First-principles data

Formula	Space group	System	Theory	Remark	Result	experiment
SnAg5	C2, #5	-2% equibiaxial strain in (100)	DFT (LDA)	doubtful	strain energy per atom 6.303 meV/atom	-
GaCuPdIr	F-43m, #216	at p = 5 GPa	PET-OMat-S (machine-learned potential)	-	cell volume per atom 14 Å³/atom	-
CoTaSi	F-43m, #216	-	PET-OMat-S (machine-learned potential)	-	aggregate compressional wave velocity VP 5.678 km s⁻¹; isotropic aggregate VS 3.119 km s⁻¹; elastic Debye temperature θD 421.1 K	-
ZnCa2O3	Immm, #71	-	DFT-PBEsol	-	enthalpy of formation -2.4 eV/atom	-
ordered In0.5Sc0.5BN2	I-42m, #121	-	DFT-r2SCAN	without LO-TO splitting	highest phonon wavenumber at q = 0 (without LO–TO splitting) 865 1/cm	-
CaNiZnAl2	I4mm	-	DFT-HSE06	-	frequency of the lowest Γ-point optical mode (negative values denote imaginary frequencies) 119.8 1/cm	-
Zn2La3Ge	Cmmm, #65	-	DFT-PBEsol	without LO-TO splitting	highest phonon wavenumber at q = 0 (without LO–TO splitting) 164 1/cm	-
In6P3AsSb2	P3m1	-	PET-OMat-S (machine-learned potential)	-	K0 46 GPa	-
La2GaAl2Ge	P-6m2	-	DFT-HSE06	-	near-Fermi-level density of states (DOS, window half-width ≈ 0.2 eV) 0.370 states/eV per atom	-
SnGe2Si2C	P1, #1	-	DFT-r2SCAN	-	cell volume per atom 19 Å³/atom	-
Sc3GaAlN5	I4mm	-	DFT-HSE06	without LO-TO splitting	highest phonon wavenumber at q = 0 (without LO–TO splitting) 799 1/cm	-
In5AsSb4	R3m	-	DFT-r2SCAN	-	cell volume per atom 34 Å³/atom	-
BiPO4	Cmcm, #63	-	DFT-PBEsol	without LO-TO splitting	highest phonon wavenumber at q = 0 (without LO–TO splitting) 1027 1/cm	BiPO4 (P21/c): highest zone-centre phonon = 1076 cm⁻¹ (FTIR of powder)
Y2S3	R-3, #148	-	DFT-r2SCAN	without LO-TO splitting	highest phonon wavenumber at q = 0 (without LO–TO splitting) 335 1/cm	-
tetragonal ZrO2	-	-	DFT-r2SCAN	doubtful: two programs disagree under PBEsol	enthalpy of formation -3.7 eV/atom	ZrO2 (phase not stated): formation enthalpy = -260 kcal/mol, or -3.76 eV/atom
Ag3Al	R-3m	-	HSE12s	doubtful	near-Fermi-level density of states (DOS, window half-width ≈ 0.2 eV) 0.252 states/eV per atom; average vF 10.08 10⁵ m/s	-
CuAgF6	R-3, #148	+2.4% equibiaxial strain in (11-20)	SevenNet-0 (machine-learned potential)	-	strain energy per atom 2.695 meV/atom; avg. in-plane stress (+ = tension) 1.257 GPa	-
CsNa2CuO2	I4/mmm	-	DFT-r2SCAN	-	cell volume per atom 18 Å³/atom	-
CaMgC4	Cmmm	-	DFT-PBEsol	-	frequency of the lowest Γ-point optical mode (negative values denote imaginary frequencies) -140.0 1/cm; average ε∞ 4.000; direction-averaged n(0) 2.000	-
Ni2Pt7	P-31m, #162	+0.8% equibiaxial strain in (11-20)	DFT-r2SCAN	-	strain perpendicular to the (11-20) plane -0.760 %	-
wurtzite CdSe	-	-0.5% equibiaxial strain in (10-10)	BEEF-vdW	-	cell volume per atom 30 Å³/atom	unstrained CdSe (P63mc): volume = 28.05 Å³/atom (diffraction)
PtAu2	I4/mmm	-	DFT-r2SCAN	-	near-Fermi-level density of states (DOS, window half-width ≈ 0.2 eV) 0.382 states/eV per atom; average vF 9.015 10⁵ m/s; isotropically averaged Drude plasma energy 7.223 eV; free-carrier plasma energy in the ab plane 7.444 eV; intraband plasma energy for polarisation parallel to the c axis 6.758 eV; ρ0λ averaged over transport directions 8.892 10⁻¹⁶ Ω m²	-
Cu2AgFrTeSe	Cm, #8	(1+1) SL	DFT-r2SCAN	-	me* 0.44 m_e	-
Mg2GeO4	Imma, #74	+2% [001] uniaxial strain, lateral dimensions fixed	PET-OMat-S (machine-learned potential)	-	frequency of the lowest Γ-point optical mode (negative values denote imaginary frequencies) 155.9 1/cm	-
CoLa2Si	R3m, #160	-	PET-OMat-S (machine-learned potential)	-	elastic stiffness coefficient c11 61.56 GPa; elastic stiffness coefficient c12 36.27 GPa; elastic stiffness coefficient c13 2.07 GPa; elastic stiffness coefficient c33 11.47 GPa; elastic stiffness coefficient c44 -7.51 GPa	-
ZnCaPH	R-3m, #166	-	DFT-HSE06	without LO-TO splitting	highest phonon wavenumber at q = 0 (without LO–TO splitting) 1289 1/cm	-
RbClF2	R-3m, #166	lattice parameters set to KClF2 values	DD-RSH-CAM	-	theoretical Eg^dir 9.282 eV	-
ZnPt4Ba	F-43m, #216	-	HSE12s+SOC	-	theoretical E_gap 0.0 eV	-
TaHf2YO8	I-4m2, #119	lattice parameters set to YGe2TaO8 values	DFT-r2SCAN	without LO-TO splitting	highest phonon wavenumber at q = 0 (without LO–TO splitting) 1075 1/cm	-
Al6PAs5	P-4m2, #115	-	DFT-PBEsol	-	K0 75 GPa	-
ordered In0.6Ga0.4Sb	I-4m2, #119	-	DFT-HSE06	-	theoretical Eg^dir 0.324 eV	-
Ge5SSe3Te	R3m	+0.5% biaxial strain in the (0001) plane	DFT-PBEsol	without LO-TO splitting	highest phonon wavenumber at q = 0 (without LO–TO splitting) 232 1/cm	-